Calculated properties

Calculations on HfVO4 (I-4m2) with PBEsol+SOC yield a computed bandgap of 0.0 eV.
With hybrid DFT (HSE06), we obtain for Y$_{2}$Ni$_{4}$AlGe$_{3}$ (P$\bar{4}$m2, No. 115) (+3% axial strain along [100] at fixed cross-section) a computed bandgap of 0.0 eV.
Calculations on Ni2AuIn (P4/mmm) (+0.75% biaxial strain in the (100) plane) with DFT (r2SCAN) yield a computed bandgap of 0.0 eV.
Calculations on HgZn3STe3 (R3m) (-0.75% biaxial strain in the (0001) plane) with DFT (LDA) yield a computed bandgap of 0.0 eV.
Calculations on ordered BeZnS$_{0.5}$Te$_{1.5}$ (Pmm2, No. 25) with PBEsol+U yield a computed bandgap of 1.5 eV.
Experiment gives AsP (alloy, Cmce) at ambient pressure a band gap of 0.23 eV (FTIR absorption). Calculations on AsP (C2/m, No. 12) (external pressure of 0.5 GPa) with hybrid DFT (HSE06) yield a computed bandgap of 0.0 eV.
With DFT (PBEsol), we obtain for RbEuSe$_{2}$ (R$\bar{3}$m, No. 166) a computed bandgap of 0.0 eV.
Calculations on V$_{2}$MoO$_{8}$ (Cmm2, No. 35) with GW (G₀W₀@r²SCAN) yield a computed bandgap of 2.0 eV.
With rVV10, we obtain for F (R$\bar{3}$m, No. 166) (external pressure of 6 GPa) (remark: doubtful: two programs disagree under rVV10) a computed bandgap of 1.6 eV.
Calculations on RaSb$_{2}$O$_{6}$ (P$\bar{3}$1m, No. 162) ((0001)-plane biaxial strain: +3%, cell clamped out of plane) with SCAN0 yield a computed bandgap of 5.0 eV.
Calculations on Mn$_{2}$Pt$_{3}$Au$_{3}$ (Pmmm, No. 47) with hybrid DFT (HSE06) yield a computed bandgap of 0.0 eV.
Calculations on BAl6P2As5 (Imm2) (+1% biaxial strain in the (001) plane) with hybrid DFT (HSE06) yield a computed bandgap of 1.4 eV.
With HSE12s, we obtain for K$_{5}$CuAs$_{2}$ (R$\bar{3}$m, No. 166) a computed bandgap of 1.3 eV.
Calculations on Be$_{2}$AsN$_{3}$ (Cmc2$_{1}$, No. 36) with DD-RSH-CAM yield a computed bandgap of 5.9 eV.
Calculations on Li$_{3}$AgH$_{4}$Se$_{4}$ (P2, No. 3) with MS2 yield a computed bandgap of 2.7 eV.
With HSE06+D3, we obtain for C20H14N2 (P-1) (at 3 GPa) a computed bandgap of 2.7 eV.
Calculations on ordered Cd$_{0.2}$Zn$_{0.8}$Se$_{0.2}$Te$_{0.8}$ (Cm, No. 8) with HSE06@PBE yield a computed bandgap of 1.1 eV.
With hybrid DFT (HSE06), we obtain for In$_{3}$As$_{2}$Sb (P$\bar{3}$m1, No. 164) a computed bandgap of 0.0 eV.
Calculations on C$_{6}$H$_{8}$Cl$_{6}$Cu$_{2}$N$_{4}$ (P$\bar{1}$, No. 2) ((001) plane strained biaxially by -1.6%) with HSE06+D3(BJ) (remark: not the ground state) yield a computed bandgap of 2.5 eV.
With rev-vdW-DF2, we obtain for Ge$_{3}$Se$_{2}$S (Amm2, No. 38) ((001) plane strained biaxially by +0.8%) a computed bandgap of 0.0 eV.
With OFR2, we obtain for Cr6Al2GaB6 (C2/m) (+3% biaxial strain in the (100) plane, other dimensions held) a computed bandgap of 0.0 eV.
With OFR2, we obtain for TaPd (P4/nmm, No. 129) a computed bandgap of 0.0 eV.
Calculations on Cr$_{4}$SnS$_{8}$ (F$\bar{4}$3m, No. 216) (tetrahedral magnetic structure) with hybrid DFT (HSE06) yield a computed bandgap of 0.7 eV.
In the lab, NaScTe2 (R-3m) shows a band gap of 1.2 eV (powder, optical absorption). With GW (G₀W₀@HSE06), we obtain for NaScTe$_{2}$ (R$\bar{3}$m, No. 166) a computed bandgap of 1.9 eV.